[r2SCAN-L] cattierite (cobalt disulfide): spin moment at the Co site = 0.98 μ_B; vs observed: ordered moment = 0.9 μB (pyrite type, for Co, neutron diffraction and NMR)
[r2SCAN0] corundum-type Co4Nb2O9: spin moment at the Co site = 2.65 μ_B; vs observed: ordered moment = 2.32 μB (trigonal, for Co, neutron diffraction)
[vdW-DF2] B2Co3Y (space group P6/mmm): spin moment at the Co site = 0.00 μ_B
[B3LYP] orthorhombic cobalt monophosphide: spin moment at the Co site = 0.36 μ_B
[vdW-DF2] CdCl2-type cobalt chloride (space group R-3m): spin moment at the Co site = 2.53 μ_B; vs observed: ordered moment = 3.1 μB (rhombohedral, for Co, neutron diffraction)
[OFR2] Co2FeSi (space group Fm-3m): spin moment at the Co site = 1.44 μ_B, spin moment at the Fe site = 2.89 μ_B; vs observed: ordered moment = 1.2 μB (L2_1 full Heusler, for Co, 300 K, XMCD at L2), ordered moment = 2.6 μB (L2_1 full Heusler, for Fe, 300 K, XMCD at L2)
[AM05] spinel CoCr2O4 (space group Fd-3m): spin moment at the Co site = 2.15 μ_B, spin moment at the Cr site = 2.23 μ_B
[MS2] full-Heusler Co2GeMn: spin moment at the Co site = 1.04 μ_B, spin moment at the Mn site = 2.97 μ_B; vs observed: ordered moment = 0.93 μB (for Co, XMCD), ordered moment = 3.61 μB (for Mn, spin moment, neutron scattering)
[OFR2] orthorhombic dicobalt silicide: spin moment at the Co site = 0.69 μ_B
[r2SCAN+rVV10] CoB (space group Pnma): spin moment at the Co site = 0.00 μ_B
[revTPSS] L12 CoPt3: spin moment at the Co site = 2.09 μ_B, spin moment at the Pt site = 0.27 μ_B; vs observed: ordered moment = 1.64 μB (for Co, polarized neutron diffraction), ordered moment = 0.26 μB (for Pt, polarized neutron diffraction)
[rVV10] C15 Co2Ta: spin moment at the Co site = 0.35 μ_B
[r2SCAN] Co2B (dicobalt boride) (space group I4/mcm): spin moment at the Co site = 1.44 μ_B; vs observed: ordered moment = 0.81 μB (single crystal, for Co, magnetometry)
[revPBE+D3] trogtalite (cobalt diselenide): spin moment at the Co site = 0.70 μ_B
[r2SCAN] BaCoF4 (space group Cmc21): spin moment at the Co site = 2.57 μ_B; vs observed: ordered moment = 3.4 μB (for Co, 4.7 K)
[BEEF-vdW] CoSb2O6 (space group P42/mnm): spin moment at the Co site = 2.54 μ_B; vs observed: ordered moment = 3.3 μB (powder, for Co, neutron diffraction)
[r2SCAN0] Cu2CoSnS4 (copper cobalt tin sulfide) (space group I-42m): spin moment at the Co site = 2.58 μ_B
[r2SCAN+D4] Heusler Co2TiAl (space group Fm-3m): spin moment at the Co site = 1.09 μ_B; vs observed: ordered moment = 0.35 μB (for Co)
[r2SCAN+U] CoF2 (cobalt(II) fluoride) (space group P42/mnm): spin moment at the Co site = 2.63 μ_B; vs observed: ordered moment = 2.57 μB (for Co, at a low temperature)
[OFR2] Heusler Co2MnSi: spin moment at the Co site = 1.10 μ_B, spin moment at the Mn site = 2.90 μ_B; vs observed: ordered moment = 0.75 μB (Heusler, for Co), ordered moment = 3.6 μB (L21, for Mn)
[PBEsol with its own U and V] α-CoI2 (space group P-3m1), on the r2SCAN+U+rVV10 structure: spin moment at the Co site = 2.64 μ_B
[r2SCAN] double perovskite Ba2CoO6W: spin moment at the Co site = 2.61 μ_B; vs observed: ordered moment = 2 μB (for Co, at 2 K, by neutron diffraction, on a powder)
[vdW-DF-cx] Co2SiO4 (space group Pnma): spin moment at the Co site = 2.42 μ_B; vs observed: ordered moment = 3.3 μB (orthorhombic, for Co, 4.2 K)
[HSE06] L21 Co2FeGe: spin moment at the Co site = 1.59 μ_B, spin moment at the Fe site = 3.31 μ_B; vs observed: ordered moment = 2.56 μB (for Fe, 5 K, powder neutron diffraction)
[r2SCANh] B2 CoAl (space group Pm-3m): spin moment at the Co site = 1.11 μ_B
[optB88-vdW] full-Heusler Co2SnTi: spin moment at the Co site = 1.04 μ_B, spin moment at the Ti site = 0.02 μ_B; vs observed: ordered moment = 1.03 μB (for Co, Moment per Co)
[HSEsol] ilmenite-type cobalt titanate: spin moment at the Co site = 2.58 μ_B; vs observed: ordered moment = 3.08 μB (ilmenite, for Co, 1.5 K, neutron powder diffraction)
[MS2] garnet-type Al2Co3O12Si3: spin moment at the Co site = 2.61 μ_B
[B3LYP] CoGe3La (space group I4mm): spin moment at the Co site = 0.00 μ_B
[PBE0] perovskite KCoF3 (space group Pm-3m): spin moment at the Co site = 2.65 μ_B; vs observed: ordered moment = 3.33 μB (powder, for Co, neutron diffraction)
[BLYP] Co2MnSn (space group Fm-3m): spin moment at the Co site = 0.99 μ_B, spin moment at the Mn site = 3.20 μ_B; vs observed: ordered moment = 0.75 μB (L2_1, for Co), ordered moment = 3.6 μB (L2_1, for Mn)
[PBE] cubic cobalt(II) oxide (space group Fm-3m): spin moment at the Co site = 2.34 μ_B; vs observed: ordered moment = 3.8 μB (for Co, bulk)